DFT results

crystal & space group & case & theory & remark & result & lab value \\
\hline
ordered Cd0.5Zn0.5O & P3m1 & (11-20) slab, 8.4 Å thick film & GGA-PBEsol & - & surface energy per unit area 0.74 J m⁻² & - \\
ordered PbS0.5Se0.5 & R-3m & (11-20) slab, 8.5 Å thick film & rev-vdW-DF2 & - & electron affinity 3.70 eV & - \\
ScCl3 & R-3 & sheet, 3 monolayers & PBE+D3(BJ) & - & effective mass of electrons 2.89 m₀ & - \\
vacancy-ordered double perovskite Cs2SnCl6 & Fm-3m & (111) slab, 6.0 Å thick film & r²SCAN & - & mean nearest-neighbour (NN) spacing 2.711 angstrom; vertical distance between the film's topmost and bottommost nuclei 2.820 angstrom; min. internuclear distance 2.457 angstrom & - \\
orthorhombic OsB2 & - & neutral hydrogen interstitial (H_i), supercell size: 24 atoms & LAK & - & DOS within ~0.4 eV of E_F 0.203 states/eV per atom & - \\
CrNbC2 & P-6m2 & - & GGA-PBEsol & - & DOS within ~0.2 eV of E_F 0.574 states/eV per atom; avg. Fermi velocity v_F 3.032 10⁵ m/s & - \\
Si5C & I-4m2 & boron at the carbon position (BC), substituted fraction x = 1/5 & GGA-PBEsol & doubtful & DOS within ~0.4 eV of E_F 0.148 states/eV per atom & - \\
MoWSe4 & P-3m1 & V substituting for W, 1 in 6 & PBE+D3(BJ) & - & substitutional energy -0.26 eV & - \\
HgZn2Sn3P6 & P-4m2 & gallium at the tin position (GaSn) (site 2 of 2), substituted fraction x = 1/6 & HSE03 & - & theoretical maximum gap around the Fermi energy 0.630 eV; theoretical ε(lowest unoccupied) − ε(highest occupied) 0.000 eV & - \\
HfTaC2 & R-3m & - & GGA-PBE & - & DOS within ~0.2 eV of E_F 0.281 states/eV per atom; avg. Fermi velocity v_F 7.423 10⁵ m/s & - \\
ZrO2 & Pca21 & (100) surface, 10.5 Å film & GGA-PBE & doubtful: it includes the strain energy of another functional's geometry & surface energy per unit area 1.12 J m⁻² & ZrO2 (amorphous): mean surface energy 0.5 J/m² (surface in air, drop solution calorimetry) \\
CdMgSSe & P3m1 & (11-20) slab, 4.2 Å thick film & HSE06@PBE & - & electron affinity 3.31 eV & - \\
MgTe3 & P-42_1m & (100) slab, 11.7 Å thick film & RPBE & doubtful: it includes the strain energy of another functional's geometry & surface energy per unit area -0.12 J m⁻² & - \\
Pt3S2Se4 & P-3m1 & - & DFT-LDA & - & DOS within ~0.4 eV of E_F 0.238 states/eV per atom & - \\
Mo2V2SeTe7 & P3m1 & - & r2SCAN+rVV10 & - & DOS within ~0.4 eV of E_F 0.266 states/eV per atom; spin polarisation in the vicinity of the Fermi level 23.38 %; maximum atom-resolved spin moment 1.174 μB & - \\
wurtzite ZnTe & P6_3mc & - & DFT-LDA & - & ΔH_f -0.39 eV/atom & ZnTe (F-43m): formation enthalpy -117.6 kJ/mol \\
IrAl3 & P6_3/mmc & - & GGA-PBEsol & - & DOS within ~0.2 eV of E_F 0.240 states/eV per atom & - \\
Ta3SeS5 & - & sheet & GGA-PBEsol & - & vacuum work function 5.84 eV & - \\
ordered GaTe0.5Se0.5 & - & sheet & HSE06@PBE & doubtful & electron affinity 4.11 eV & - \\
Ge5Si & P3m1 & gallium at the silicon position (GaSi), substituted fraction x = 1/4 & GGA-PBEsol & doubtful: it includes the strain energy of another functional's geometry & substitutional energy 0.10 eV & - \\
ordered Sb2Se1.5S1.5 & Cm & - & HSE & - & theoretical electronic band gap 0.33 eV & Sb2Se1.5S1.5 (alloy, Pnma): band gap 1.33 eV (nanostructure, optical absorption) \\
Sb2S3 & - & sheet & PBEsol+D3(BJ) & - & ionization energy 5.24 eV & - \\
Si3Ge & Imm2 & - & r²SCAN & - & theoretical maximum gap around the Fermi energy 0.480 eV; theoretical ε(lowest unoccupied) − ε(highest occupied) 0.480 eV & - \\
Ti3O2 & R-3c & (10-11) slab, 4.2 Å thick film & GGA-PBEsol & - & DOS within ~0.2 eV of E_F 0.740 states/eV per atom & - \\
YAlInN3 & P3m1 & (11-20) slab, 6.5 Å thick film & r²SCAN & - & ionization energy 3.90 eV & - \\
TaNbP2 & Cm & neutral P vacancy (site 2 of 6), 36-atom cell, from the pure elements & GGA-PBEsol & - & defect formation energy 4.53 eV & - \\
InGaO3 & R-3 & (0001) slab, 4.7 Å thick film & GGA-PBEsol & - & ionization energy 5.34 eV & - \\
RuO2 & P4_2/mnm & chlorine at the oxygen position (ClO), substituted fraction x = 1/16 & GGA-PBEsol & - & cell parameter a 4.535 angstrom; c 3.118 angstrom; average bond length at the dopant site (3 nearest neighbors) 2.201 angstrom; change in average atomic volume 3.857 % & - \\
ordered Hf0.5Zr0.5O2 & P2_1 & nitrogen at the oxygen position (NO) (site 2 of 4), 6.25% N-doped & HSE06@PBE & - & theoretical maximum gap around the Fermi energy 2.495 eV; theoretical ε(lowest unoccupied) − ε(highest occupied) 2.176 eV; net spin magnetization integrated over the cell 1 μB; maximum atom-resolved spin moment 0.255 μB & - \\
NaLi2N3C3O3 & Cm & - & r²SCAN & doubtful & directional harmonic mean hole mass ⟨1/m_h*⟩⁻¹ 2.519 m₀ & - \\
MoSSe & P-6m2 & neutral molybdenum antisite on the sulfur site (MoS), (0001)-oriented, in-plane biaxial strain of +2%, supercell size 24 atoms & HSE06@PBE & - & net spin magnetization integrated over the cell 2 μB; maximum atom-resolved spin moment 1.685 μB & - \\
RbBr & Immm & Ca substituting for Rb, under +3% of biaxial strain in the (110) plane, 1 in 16 & HSEsol & - & theoretical maximum gap around the Fermi energy 4.688 eV; theoretical ε(lowest unoccupied) − ε(highest occupied) 0.000 eV; net spin magnetization integrated over the cell 0.968 μB; maximum atom-resolved spin moment 0.017 μB & undoped RbBr (Fm-3m): optical gap 6.6 eV (lowest absorption peak) \\